Computed values

With PBEsol, we obtain for AlGaN2 [R-3m, rhombohedral] a VRH shear modulus G of 178.3 GPa, a Hill Young's modulus E_H of 431.6 GPa, an elastic tensor component C11 of 543.4 GPa, an elastic tensor component C12 of 123.1 GPa and an elastic tensor component C13 of 78.31 GPa.
Calculations on Sc2SN [P4/mmm, tetragonal] with PBEsol yield a VRH shear modulus G of 104.1 GPa, a Hill Young's modulus E_H of 252.3 GPa, a maximum zone-centre vibrational frequency of the computational cell of 480.7 1/cm, a Voigt-Reuss-Hill Poisson ratio ν_VRH of 0.212, a polycrystalline longitudinal sound velocity of 8.464 km s⁻¹ and an isotropic aggregate V_S of 5.117 km s⁻¹.
With PET-OMAD-S (machine-learned potential), we obtain for VNb3 [Fm-3m, cubic] a VRH shear modulus G of 17.66 GPa, a Hill Young's modulus E_H of 50.97 GPa, a maximum zone-centre vibrational frequency of the computational cell of 234.0 1/cm, an enthalpy of mixing ΔH_mix with respect to pure Im-3m vanadium and Im-3m niobium of 46.77 meV atom⁻¹, a Voigt-Reuss-Hill Poisson ratio ν_VRH of 0.443 and a polycrystalline longitudinal sound velocity of 4.545 km s⁻¹.
When F2Pb (Fm-3m) is measured, the shear modulus is 22.7 GPa (β), the Young's modulus is 60.6 GPa (β), the C11 is 88.8 GPa (fluorite, single crystal), the C12 is 47.1 GPa (at room temperature) and the C44 is 24.54 GPa (cubic, single crystal, 300 K). Calculations on cubic F2Pb with PBEsol yield a VRH shear modulus G of 24.12 GPa, a Hill Young's modulus E_H of 65.56 GPa, an elastic tensor component C11 of 113.2 GPa, an elastic tensor component C12 of 59.44 GPa and an elastic tensor component C44 of 22.45 GPa.
Experimentally, RbBr (Fm-3m) at ambient pressure has a Young's modulus of 17 GPa (polycrystal, 298 K) and a C12 of 4.672 GPa (300 K). Experimentally, RbBr (NaCl structure, Fm-3m) at ambient pressure has a C11 of 31.57 GPa (single crystal, 298 K, adiabatic, ultrasonic). Experimentally, RbBr (rock salt, Fm-3m) at ambient pressure has a shear modulus of 6.35 GPa (single crystal, 300 K, Hill average of measured single-crystal constants, ultrasonic pulse) and a C44 of 3.85 GPa (single crystal). Calculations on rock-salt rubidium bromide [Fm-3m, cubic] (external pressure of 3 GPa) with PBE yield a VRH shear modulus G of 8.06 GPa, a Hill Young's modulus E_H of 21.87 GPa, an elastic tensor component C11 of 61.27 GPa, an elastic tensor component C12 of 7.61 GPa and an elastic tensor component C44 of 2.48 GPa.
With LDA, we obtain for In4P3Sb [I-42m] a VRH shear modulus G of 30.73 GPa, a Hill Young's modulus E_H of 79.51 GPa, an elastic tensor component C11 of 91.40 GPa, an elastic tensor component C12 of 50.62 GPa and an elastic tensor component C13 of 50.84 GPa.
With PBEsol, we obtain for BiLiCs2Cl6 [Fm-3m, cubic] a VRH shear modulus G of 11.50 GPa, a Hill Young's modulus E_H of 29.46 GPa, an elastic tensor component C11 of 37.14 GPa, an elastic tensor component C12 of 15.12 GPa and an elastic tensor component C44 of 11.83 GPa.
Calculations on Mo3Ta [P4/mmm, tetragonal] with PET-OMAD-S (machine-learned potential) yield a VRH shear modulus G of 83.97 GPa, a Hill Young's modulus E_H of 225.5 GPa, an elastic tensor component C11 of 398.2 GPa, an elastic tensor component C12 of 160.6 GPa, an elastic tensor component C13 of 160.4 GPa and an elastic tensor component C33 of 389.4 GPa.